When rock-salt NbC is calculated with DFT (PBEsol), the electronic density of states near the Fermi level (within about 0.2 eV) is 0.360 states/eV per atom, the Fermi velocity averaged over the Fermi surface is 8.181 10⁵ m/s, the shear modulus (VRH average) is 220.8 GPa, the VRH-averaged elastic modulus E is 539.0 GPa, the C11 is 721.3 GPa and the C12 is 122.0 GPa. In the lab, NbC (Fm-3m) shows a shear modulus of 198 GPa (room-temperature experiment of Brown et al. 1966), a Young's modulus of 580 GPa, a C11 of 620 GPa (rock salt, single crystal) and a C12 of 200 GPa (rock salt, single crystal).
When Mg₂Co₃Fe₃C₂ (space group P4mm, no. 99) (uniaxially strained by -0.5% along [110]) is calculated with DFT (PBEsol), the electronic density of states near the Fermi level (within about 0.2 eV) is 0.719 states/eV per atom, the degree of spin polarisation around EF is -67.89 %, the highest spin magnetic moment among all atomic sites is 1.413 μB, the ΔE vs. the undeformed cell is 0.220 meV per atom and the applied uniaxial stress (σ > 0 for tension) is -1.404 GPa.